First-principles data

formula, space group, system, functional, calculated band gap [eV], observed
tetragonal ordered Lu2Sn0.5Si0.5S, I-4m2, keeping the Y4SnSiS2 lattice, HSE06, 0.00, -
monoclinic C14H8S2, P2_1/c, under an applied pressure of 4 GPa, DD-RSH-CAM, 3.63, -
Nb3Si2, P4/mbm, -0.8% biaxial strain in the (100) plane, MS1, 0.00, -
orthorhombic In2GeS, Pmn2_1, under an applied pressure of 3 GPa, HSE06, 0.00, -
orthorhombic Ba2CoAuN2, Pmmm, -, HSE06, 0.00, -
Mo3VS8, P-6m2, at 3 GPa, SOGGA11, 0.00, -
orthorhombic MgLu3Rh3Zn2, Amm2, -, WC, 0.00, -
monoclinic CdGeI4, C2/m, under an applied pressure of 6 GPa, HSE06, 2.24, -
hexagonal K2AgCuTe2, P-6m2, -, r²SCAN, 0.83, -
hexagonal InLiO2, P6_3/mmc, keeping the YLiO2 lattice, HSE06, 2.77, "unstrained InLiO2 (tetragonal, I41/amd): band gap 4.0 eV (powder, UV-vis diffuse reflectance)"
trigonal Ga2Al4As5P, P3m1, -, HSE06, 1.94, -
SnHgS2, P3m1, at 2 GPa, SCAN, 0.55, -
CrB-type ScSi, Cmcm, +1% biaxial strain in the (100) plane, HSE12s, 0.00, "unstrained ScSi (Cmcm): band gap 0 eV (metallic, no gap)"
cubic Y2Zr2S7, Fd-3m, -, CAM-B3LYP, 4.44, -
trigonal CaB2F8, P-3m1, "(0001) biaxial strain, ε = +1.6%", HSE06, 10.07, -
monoclinic ordered Mg0.5Zn0.5Se0.75Te0.25, C2, -, PBE0, 3.41, -
monoclinic Au2Ag2Sn, C2/c, -, PBEsol, 0.00, -
rhombohedral Zr2VAl3, R-3m, nonmagnetic calculation, HSE06, 0.00, -
rhombohedral CdHfO3, R-3, keeping the CaHfO3 lattice, HSE06, 4.53, -
cubic Ag3AsO4, P-43n, -, TASK, 0.69, band gap 1.6 eV (powder)
triclinic ordered KSbTe0.5Se1.5, P1, -, SCAN, 1.27, -
tetragonal La2MnO4, I4/mmm, -, HSE06, 0.00, -
tetragonal NaClF, I4/mmm, -, HSE06, 3.64, -
tetragonal Sr2Al2O5, P4/mmm, -, r²SCAN, 2.22, -
MgCdTe2, Cm, -, HSE06, 2.28, -
rhombohedral ordered Cd0.25Hg0.75S, R3m, uniaxial [11-20] strain of +2.4%, HSE06, 0.63, -
HfSe2I2, P-1, -, revM06, 3.65, -
rhombohedral C12H12CrO6, R3, under an applied pressure of 1.5 GPa, rVV10, 3.14, -
monoclinic PdNiGe2, P2_1/m, uniaxial [001] strain of -3.6%, HISS, 0.00, -
monoclinic ordered Ta0.2Nb0.8Ru, P2/m, under an applied pressure of 5 GPa, PBEsol, 0.00, -
Rb2Cu2STe, Amm2, -, DD-RSH-CAM, 3.43, -
cubic Rb3CoH6, Fm-3m, under an applied pressure of 3 GPa, HSE06, 4.42, -